Compound & Symmetry & Case & experiment & Functional & Remark & Highest Γ-point phonon frequency [cm⁻¹] \\
\hline
orthorhombic titanium orthosilicate (TiSiO$_4$) & Cmmm & - & - & PBE+U & without LO-TO splitting & 829 \\
Mg3ZnO4 & P4/mmm & -1.5% uniaxial strain along [001] & - & DFT (LDA) & without LO-TO splitting & 641 \\
Ba2SrSn3O9 & P-3m1 & - & - & SevenNet-l3i5 (machine-learned potential) & without LO-TO splitting & 709 \\
trigonal Bi1 Br1 Hg2 & P3m1 & - & - & PET-OMAD-S (machine-learned potential) & without LO-TO splitting & 137 \\
cubic Cd1 Lu1 & Pm$\bar{3}$m & lattice fixed to that of SmCd & - & DFT (PBEsol) & without LO-TO splitting & 81 \\
tetragonal tin dioxide (SnO$_2$) & P4$_2$/nmc & - & SnO2 (P42/mnm): highest zone-centre phonon 781 cm⁻¹ (Raman) & PET-OMat-S (machine-learned potential) & without LO-TO splitting & 685 \\
trigonal Ge1 Si1 & P3m1 & (0001)-plane biaxial strain: +1% & Si0.5Ge0.5 (diamond-type random alloy, Fd-3m): highest zone-centre phonon 490 cm⁻¹ (film, 300 K, Raman scattering) & MACE-MPA-0 (machine-learned potential) & without LO-TO splitting & 398 \\
rhombohedral Hg1 S1 Te1 Zn1 & R3m & - & - & PET-MAD-S 1.6 (machine-learned potential) & without LO-TO splitting & 288 \\
calcite-type InBO3 & R-3c & - & - & DFT (LDA) & without LO-TO splitting & 1246 \\
hcp Cu & P63/mmc & - & - & EAM (force field) & without LO-TO splitting & 242 \\
PbSe & P63/mmc & - & - & DFT (r2SCAN) & without LO-TO splitting & 124 \\
Hf2TiMoO8 & P2/m & - & - & SevenNet-l3i5 (machine-learned potential) & without LO-TO splitting & 744 \\
tetragonal As1 B3 P2 & I$\bar{4}$m2 & -1% [100] uniaxial strain & - & DFT (PBEsol) & without LO-TO splitting & 789 \\
cubic calcium fluoride (CaF$_2$) & Fm$\bar{3}$m & strained +6.75% in shear between [001] and [110] & unstrained CaF2 (fluorite, Fm-3m): highest zone-centre phonon 323 cm⁻¹ (single crystal, 300 K, Raman spectroscopy) & DFT (PBEsol) & without LO-TO splitting & 327 \\
Ba2PbSnO6 & Fm-3m & - & - & DFT (PBEsol) & without LO-TO splitting & 707 \\
Nb2WRuO8 & Cmm2 & - & - & PET-OMat-S (machine-learned potential) & without LO-TO splitting & 704 \\
rhombohedral B1 N2 Sc1 & R$\bar{3}$m & - & - & DFT (PBE) & without LO-TO splitting & 723 \\
B2 YZn & - & - & - & DFT (r2SCAN) & without LO-TO splitting & 148 \\
BaSnNCl & R3m & - & - & PET-MAD-S 1.6 (machine-learned potential) & without LO-TO splitting & 444 \\
trigonal Cd1 S1 Sn1 Te1 & P3m1 & - & - & PET-MAD-S 1.6 (machine-learned potential) & without LO-TO splitting & 273 \\
titanium diselenide (TiSe$_2$) & - & 2D sheet & - & DFT (LDA) & without LO-TO splitting & 297 \\
molybdenum diselenide (MoSe$_2$) & - & 2D sheet & - & DFT (PBEsol) & without LO-TO splitting & 355 \\
orthorhombic N2 Nb1 Ti1 & Pmm2 & - & - & MACE-MPA-0 (machine-learned potential) & without LO-TO splitting & 554 \\
tetragonal N2 Ti1 Zr1 & P4/mmm & +1% [001] uniaxial strain & - & PET-OMat-S (machine-learned potential) & without LO-TO splitting & 539 \\